| crystal | space group | system | observed | functional | result |
|---|---|---|---|---|---|
| Sr₂CeZrN₄ | No. 10 | superlattice with a 1 + 1 repeat | - | HSE06 | reciprocal of the direction-averaged inverse hole effective mass 0.500 m0 |
| Mn₂CoNiSi₂ | No. 14 | superlattice with a 2 + 2 repeat | - | PBEsol+DMFT | theoretical band gap 0.00 eV |
| Cu₂GeSe₃ (copper germanium selenide) | No. 9 | - | volume 21.48 Å³/atom (293 K, diffraction) | PET-OMAD-S (machine-learned potential) | cell volume per atom 21.1 Å³/atom |
| CuAuAgIn | No. 25 | superlattice with a 1 + 1 repeat | - | PBEsol | mean bond length at the Cu site for 12-fold coordination 2.856 angstrom |